Compound & Symmetry & Case & Method & Atomic volume [Å3/atom] & measured \\
\hline
ordered PbS$_{0.875}$Se$_{0.125}$ & P2/m, No. 10 & - & vdW-DF-cx & 27 & - \\
Pb$_2$ZrNbO$_6$ & P4/mmm, No. 123 & +2% (001) biaxial strain & SevenNet-0 (machine-learned potential) & 15 & - \\
ScBiAl$_2$O$_6$ & P4/mmm, No. 123 & - & MACE-MPA-0 (machine-learned potential) & 10 & - \\
nickel metaphosphate & P-1, No. 2 & - & DFT-PBEsol & 12 & - \\
ordered AlSb$_{0.5}$As$_{0.5}$ & R3m, No. 160 & -1.6% (0001) biaxial strain & PET-OMat-S (machine-learned potential) & 26 & - \\
Mo$_4$GaTe$_8$ & F-43m, No. 216 & - & PET-OMat-S (machine-learned potential) & 25 & - \\
ReNiP & P-62m, No. 189 & - & DFT-PBE & 12 & - \\
TaNbC2 & R-3m & - & MACE-MPA-0 (machine-learned potential) & 11 & - \\
LaPd$_3$B & Pm-3m, No. 221 & at 16 GPa & LAK & 16 & LaPd3B (Pm-3m) at ambient pressure: volume = 15.13 Å³/atom (diffraction) \\
ordered CdS$_{0.6}$Se$_{0.4}$ & R3m, No. 160 & +2% (0001) biaxial strain & DFT-r2SCAN & 27 & - \\
beta-Ge3N4 & P63/m & +2.4% uniaxial strain along [0001] & PET-OMat-S+D3(BJ) (machine-learned potential) & 13 & - \\
HfSi3O8 & C2/m & - & PET-OMAD-S+D3(BJ) (machine-learned potential) & 9 & - \\
W$_2$CoNi & Pmmm, No. 47 & +2.25% (001) biaxial strain & SevenNet-0 (machine-learned potential) & 14 & - \\
ScAl3O6 & P-3m1 & -3% biaxial strain in the (0001) plane & DFT-PBEsol & 9 & - \\
Pb$_3$SnTi$_2$O$_9$ & Pmm2, No. 25 & +1.2% (010) biaxial strain & DFT-PBE & 15 & - \\
ordered SnSe$_{0.75}$S$_{0.25}$ & Pm-3m, No. 221 & - & DFT-r2SCAN & 26 & - \\